Formula, Symmetry, Case, Theory, Result, observed
MgLaRu2Ge2, P4mm, "silver-on-ruthenium substitution, on 1 of 8 sublattice sites", r2SCAN meta-GGA, a-axis length 4.276 Å; lattice parameter c 6.585 Å; ⟨d⟩ from the doped site to its 4 NNs 2.640 Å; relative change in mean atomic volume 0.567 %, -
MoIr3, P63/mmc, -, r2SCAN meta-GGA, a-axis length 5.511 Å; lattice parameter c 4.397 Å, "a = 5.487, c = 4.385 Å (MgCd3 type)"
Sc2Cu3Ga, R-3m, -, r2SCAN meta-GGA, a-axis length 5.084 Å; lattice parameter c 12.27 Å, -
NbNiB2, Pnma, -, r2SCAN meta-GGA, a-axis length 5.997 Å; b 3.125 Å; lattice parameter c 8.159 Å, -
"Pb3O4 (lead(II,IV) oxide)", Pbam, -, HSE06 hybrid DFT, a-axis length 7.147 Å; b 9.946 Å; lattice parameter c 3.439 Å, -
Ba2Au2Al6Si3, I4mm, "Fe substituting for Al (next to 1 Al and 4 Au), 1 in 12", r2SCAN meta-GGA, a-axis length 4.436 Å; lattice parameter c 27.35 Å; ⟨d⟩ from the doped site to its 5 NNs 2.663 Å; relative change in mean atomic volume -0.337 %, -
Cu2ZnGeS2Te2, Fmm2, "Al substituting for Ge, 1 in 4", r2SCAN meta-GGA, a-axis length 7.785 Å; b 8.107 Å; lattice parameter c 11.44 Å; ⟨d⟩ from the doped site to its 4 NNs 2.440 Å; relative change in mean atomic volume -0.373 %, -
KScSeTe, R3m, -, r2SCAN meta-GGA, a-axis length 4.146 Å; lattice parameter c 23.61 Å, -
SrUSe2O8, P-1, "fluorine-on-oxygen substitution (site 5 of 8), on 1 of 16 sublattice sites", DFT (PBEsol), a-axis length 5.744 Å; b 6.824 Å; lattice parameter c 11.28 Å; mean distance between the dopant and the closest atom 2.123 Å; relative change in mean atomic volume 1.958 %, -
chalcopyrite zinc tin phosphide, I-42d, "bismuth-on-phosphorus substitution, Bi doping level: 12.5%", HSE06 hybrid DFT, a-axis length 5.768 Å; lattice parameter c 11.54 Å; ⟨d⟩ from the doped site to its 4 NNs 2.731 Å; relative change in mean atomic volume 5.445 %, -
MnFeNi2, P4/mmm, -, r2SCAN meta-GGA, a-axis length 3.621 Å; lattice parameter c 3.509 Å, -
CaH2PbO2Br2, Cm, "I substituting for Br (site 2 of 2), 1 in 8", r2SCAN meta-GGA, a-axis length 11.63 Å; b 3.962 Å; lattice parameter c 7.392 Å; ⟨d⟩ from the doped site to its 2 NNs 2.813 Å; relative change in mean atomic volume 1.962 %, -
SrAs3 (strontium triarsenide), C2/m, "germanium-on-arsenic substitution (6-fold site), Ge doping level: 8.33%", r2SCAN meta-GGA, a-axis length 9.729 Å; b 7.628 Å; lattice parameter c 5.950 Å; ⟨d⟩ from the doped site to its 2 NNs 2.466 Å; relative change in mean atomic volume -0.172 %, -
BaSrSe2O8, R-3, "nitrogen-on-oxygen substitution (4-fold site), N doping level: 12.5%", r2SCAN meta-GGA, a-axis length 5.427 Å; lattice parameter c 22.89 Å; mean distance between the dopant and the closest atom 1.748 Å; relative change in mean atomic volume 1.396 %, -
TiCoSi, P-62m, "manganese-on-titanium substitution, Mn doping level: 11.1%", DFT (PBEsol), a-axis length 5.952 Å; lattice parameter c 3.654 Å; ⟨d⟩ from the doped site to its 15 NNs 2.756 Å; relative change in mean atomic volume -1.174 %, -
K3CuC4N4, R3c, "arsenic-on-carbon substitution (2-fold site), on 1 of 8 sublattice sites", r2SCAN meta-GGA, a-axis length 9.817 Å; lattice parameter c 17.15 Å; mean distance between the dopant and the closest atom 1.678 Å; relative change in mean atomic volume 4.280 %, -
Ti5CuSb2, I4/mcm, "hafnium-on-titanium substitution (6-fold site), Hf doping level: 5%", r2SCAN meta-GGA, a-axis length 10.42 Å; lattice parameter c 5.162 Å; ⟨d⟩ from the doped site to its 6 NNs 2.746 Å; relative change in mean atomic volume 1.114 %, -
CuIn3P2S2, P-4m2, "lead-on-indium substitution (next to 2 P and 2 S), on 1 of 12 sublattice sites", r2SCAN meta-GGA, a-axis length 4.109 Å; lattice parameter c 11.29 Å; ⟨d⟩ from the doped site to its 4 NNs 2.704 Å; relative change in mean atomic volume 1.554 %, -
Zn2HfO4, Pbam, -, r2SCAN meta-GGA, a-axis length 5.228 Å; b 9.629 Å; lattice parameter c 3.246 Å; density ρ 7.586 g/cm3; mean nearest-neighbour (NN) spacing 1.962 Å; minimum interatomic distance 1.934 Å, -
InGa3PAs3, Pmm2, "Si substituting for Ga (next to 3 As and 1 P), 1 in 12", r2SCAN meta-GGA, a-axis length 4.046 Å; b 8.116 Å; lattice parameter c 5.736 Å; ⟨d⟩ from the doped site to its 4 NNs 2.387 Å; relative change in mean atomic volume 0.418 %, -
BaIr2Ga3, Cmcm, "Al substituting for Ga (6-fold site), 1 in 12", r2SCAN meta-GGA, a-axis length 10.62 Å; b 7.791 Å; lattice parameter c 5.677 Å; ⟨d⟩ from the doped site to its 6 NNs 2.583 Å; relative change in mean atomic volume -0.116 %, -
YIrSn, Pnma, -, r2SCAN meta-GGA, a-axis length 6.987 Å; b 4.555 Å; lattice parameter c 7.993 Å; density ρ 10.44 g/cm3; mean nearest-neighbour (NN) spacing 2.762 Å; minimum interatomic distance 2.688 Å, "a = 6.936, b = 4.516, c = 7.968 Å (Guinier powder X-ray diffraction, on the paper's own axes)"
Ca3Ni8In, R3m, "manganese-on-nickel substitution (site 3 of 4), Mn doping level: 12.5%", DFT (PBEsol), a-axis length 4.953 Å; lattice parameter c 24.59 Å; ⟨d⟩ from the doped site to its 6 NNs 2.470 Å; relative change in mean atomic volume 2.369 %, -
SnGe8Si3, Cm, -, r2SCAN meta-GGA, a-axis length 20.89 Å; b 4.027 Å; lattice parameter c 6.965 Å, -
LaZnAs2, P4/nmm, -, r2SCAN meta-GGA, a-axis length 4.162 Å; lattice parameter c 10.30 Å; density ρ 6.593 g/cm3; mean nearest-neighbour (NN) spacing 2.786 Å; minimum interatomic distance 2.576 Å, -
D019 WCo3, P63/mmc, "gold-on-cobalt substitution, on 1 of 18 sublattice sites", r2SCAN meta-GGA, a-axis length 5.098 Å; lattice parameter c 4.168 Å; ⟨d⟩ from the doped site to its 12 NNs 2.610 Å; relative change in mean atomic volume 3.004 %, -
monoclinic lutetia, -, -, r2SCAN meta-GGA, a-axis length 13.76 Å; b 3.387 Å; lattice parameter c 8.413 Å, -
Hf6Ta2C5N3, Pm, -, r2SCAN meta-GGA, a-axis length 5.596 Å; b 3.224 Å; lattice parameter c 10.67 Å, -
Hf2Si, I4/mcm, "As substituting for Si, 1 in 8", r2SCAN meta-GGA, a-axis length 6.549 Å; lattice parameter c 5.193 Å; ⟨d⟩ from the doped site to its 10 NNs 2.778 Å; relative change in mean atomic volume 0.189 %, -
ScFeZn4, F-43m, -, DFT (PBEsol), a-axis length 6.953 Å, -
α-bismuth, -, "substitutional cadmium, on 1 of 32 sublattice sites", r2SCAN meta-GGA, a-axis length 4.517 Å; lattice parameter c 12.42 Å; ⟨d⟩ from the doped site to its 6 NNs 3.378 Å; relative change in mean atomic volume -0.553 %, -
LaTi2Ga4, -, "thin film exposing the (100) face, approximately 14 Å thick, indexed in the unit cell of the ordered structure", DFT (PBEsol), a-axis length 5.395 Å; b 6.848 Å; mean nearest-neighbour (NN) spacing 2.701 Å; vertical height h between the lowest and highest atoms 12.73 Å, -